Task: estimate the DFT (PBE) result for Co7Pd3 (space group P3m1) ([1-100] axis strained uniaxially by +1%).
Answer: calculated E_gap 0.00 eV

Q: What does DFT (r2SCAN) give for CoNiPt2Si4 (space group Pm) ((001) in-plane biaxial strain of +1.5%)?
A: The electronic density of states near the Fermi level (within about 0.2 eV) is 0.253 states/eV per atom, the strain energy Es is 6.111 meV/atom and the average of the two in-plane principal stresses (tension taken as positive) is 4.798 GPa.

Q: What does DFT (PBE) give for VMnN (space group I41md) (+4.5% uniaxial strain along [100]) (remark: doubtful)?
A: The magnetic moment is 0.35 Bohr magnetons per atom.

Q: What does rev-vdW-DF2 give for ReS4Ti (space group P-6m2)?
A: The ρ is 5.503 g/cm³, the mean distance to the closest neighbouring atom is 2.415 angstrom, the lattice parameter a is 3.280 angstrom, the cell parameter along the c axis is 11.73 angstrom and the mean Ti-site bond distance (CN = 6) is 2.425 angstrom.

Q: What does DFT (r2SCAN) give for CsCl-type AuCs (space group Pm-3m)?
A: The mean atomic volume is 39.2 Å^3/atom.
Measurements on it find a volume of 38.60 Å³/atom (293 K, diffraction).

Q: What does DFT (PBE) give for SnSi5C6 (space group P3m1) (remark: doubtful: it includes the strain energy of another functional's geometry)?
A: The enthalpy of formation is 0.01 eV atom⁻¹.

Q: What does DFT (PBE) give for Hf3Si2W (space group C2)?
A: The enthalpy of formation is -0.57 eV atom⁻¹.

Task: estimate the LDA+SOC result for anti-NiAs-type NNb.
Answer: electronic density of states near the Fermi level (within about 0.2 eV) 0.202 states/eV per atom

Q: What does DFT (PBE) give for a free-standing 2D crystal of BiSbSe2Te (remark: doubtful)?
A: The E_vac − E_VBM is 5.66 eV.

Q: What does optB88-vdW give for hcp Ir (space group P63/mmc)?
A: The mean atomic volume is 14.7 Å^3/atom.
Experiment gives Ir (Fm-3m) a volume of 14.15 Å³/atom (diffraction).

Task: estimate the EAM (force field) result for Ag3Co2Cu (space group P2/m).
Answer: G_Hill 24.59 GPa, VRH Young's modulus 69.53 GPa, Poisson's ratio (Voigt–Reuss–Hill average) 0.414, longitudinal sound velocity vl (polycrystalline) 4.163 km/s, polycrystalline shear wave velocity 1.596 km/s and θD from elastic constants 221.1 K

Task: estimate the DFT (PBE) result for Ge2SSe3Sn2 (space group R-3m) ((0001) in-plane biaxial strain of +0.8%).
Answer: strain energy Es 0.872 meV/atom and average of the two in-plane principal stresses (tension taken as positive) 0.701 GPa

Q: What does DFT (PBE) give for GeO6Si2 (space group C2)?
A: The lowest optical-branch frequency at the BZ center (negative for an imaginary mode) is 114.3 cm-1.

Q: What does DFT (PBE) give for AsCdClHg (space group R3m)?
A: The enthalpy of formation is -0.28 eV atom⁻¹.

Q: What does DFT (PBE) give for Cu2O5Zn3 (space group R3m) (using the Cd2Zn3O5 cell parameters)?
A: The electronic density of states near the Fermi level (within about 0.2 eV) is 0.520 states/eV per atom, the spin polarisation near the Fermi level is -56.01 % and the largest local spin magnetic moment μ_spin is 0.525 Bohr magnetons.

Q: What does DFT (PBE) give for O5STi (space group Pnma) (+1.5% shear, axes [100] and [001]) (remark: doubtful)?
A: The electron band mass is 1.13 m_0.